First-principles data

cubic cesium neptunium iodide (Cs2NpI6) (Fm-3m, no. 225) by sX-LDA -> average volume per atom 43 Å³ per atom
monoclinic barium calcium niobium sulfide (Ba2CaNbS6) (C2/m, no. 12) by SevenNet-0 (machine-learned potential) -> average volume per atom 26 Å³ per atom
Ge (P43212), -1.5% biaxial strain in the (100) plane by Tersoff (force field) -> average volume per atom 21 Å³ per atom; vs expt.: unstrained Ge (P43212): volume 20.45 Å³/atom (diffraction)
triclinic La4Pd3Rh intermetallic (P-1, no. 2), (001)-plane biaxial strain: -2% by r2SCAN meta-GGA -> average volume per atom 25 Å³ per atom
tetragonal HfAuAg intermetallic (I4mm, no. 107) by MACE-MPA-0 (machine-learned potential) -> average volume per atom 19 Å³ per atom
LuBiO4 (P21/c), +1% uniaxial strain along [001] by PET-MAD-S 1.6 (machine-learned potential) -> average volume per atom 13 Å³ per atom
orthorhombic lanthanum bismuth scandium oxide (LaBiSc2O6) (Pmn2_1, no. 31) by MACE-MPA-0 (machine-learned potential) -> average volume per atom 14 Å³ per atom
hexagonal Mg3PN3 (P6_3/mmc, no. 194) by HSE06 hybrid DFT -> average volume per atom 13 Å³ per atom